tetragonal Bi3S3O2 (I4/mmm) by HSE06+D3(BJ) -> theoretical band gap 0.84 eV
Ruddlesden-Popper strontium orthotitanate, [110] axis strained uniaxially by +4.5% by HSE03 -> theoretical band gap 3.05 eV [experiment: unstrained Sr2TiO4 (I4/mmm): band gap = 3.25 eV (powder, photoelectrochemical photocurrent spectrum)]
orthorhombic C5H10CdN4O4S2 (P212121), pressure: 6 GPa by HSE06+D3(BJ) -> theoretical band gap 5.17 eV
monoclinic CdSbSe2I (C2/m) by MGGAC -> theoretical band gap 1.89 eV
tetragonal Mn3Fe3Pt2Ni2 (P4mm), pressure: 6 GPa by HSE03 -> theoretical band gap 0.00 eV
triclinic C7H6FN3O4S2 (P1), +2.4% isotropic strain within the (001) plane by HSE06+D3 -> theoretical band gap 4.69 eV
Pt2CuAl (Cmmm) by DFT-LDA -> theoretical band gap 0.00 eV
tetragonal SrPbZn2Cl8 (I-4) by HSE06 hybrid DFT -> theoretical band gap 5.49 eV
Zr2TiPt4Si4 (Immm), +2.4% uniaxial strain along [010], other dimensions held by PBEsol+DMFT -> theoretical band gap 0.00 eV
tetragonal InSn3 (I-42d) by HSE12+SOC -> theoretical band gap 0.00 eV
rhombohedral rubidium lead trichloride (R-3) by HSE06 hybrid DFT -> theoretical band gap 4.65 eV
tetragonal MnFe2Ga (P4/mmm) by HISS -> theoretical band gap 0.00 eV
monoclinic tin(II) oxalate (C2/c) by r2SCAN+rVV10 -> theoretical band gap 2.74 eV
rhombohedral ordered ZnSn0.5Si0.5O3 (R3), in the Zn2SnGeO6 lattice by GW (G0W0 from PBE) -> theoretical band gap 3.23 eV
ZnPb4Te2Se3 (Cm) by HSE06 hybrid DFT -> theoretical band gap 0.99 eV
hexagonal antimony trifluoride (P63/mmc) by HSE06 hybrid DFT -> theoretical band gap 5.44 eV [experiment: SbF3 (Ama2): optical gap = 4.3 eV (UV-vis-NIR absorption edge)]